- LiBiO2 (R-3m): PBE+D3(BJ) lowest zone-centre optic mode frequency (negative when imaginary) -133.0 1/cm
- zinc-blende CdSe (F-43m): GGA-PBEsol mean atomic volume 28 A^3/atom [experiment: CdSe (P63mc): volume = 28.05 Å³/atom (diffraction)]
- tetragonal LaNbO₄, biaxially strained by +1.5% in the (001) plane: GGA-PBE lowest zone-centre optic mode frequency (negative when imaginary) 99.09 1/cm
- Sr3IrMnO7 (I4mm): r²SCAN max. atomic spin moment ms 3.180 Bohr magnetons
- CdMg₅O₆ (C2/m, #12): MS2 average electron effective mass 0.33 m_e
- C₇PbSi₄ (P6̄, #174): PBE+D3(BJ) computed band gap 0.2 eV
- C₈PbSi₇ (P3m1, #156), 10 GPa: GFN1-xTB (tight binding) (remark: without LO-TO splitting) ω_max(Γ) 939 1/cm
- WMoN2 (Pmm2): r²SCAN mean atomic volume 10 A^3/atom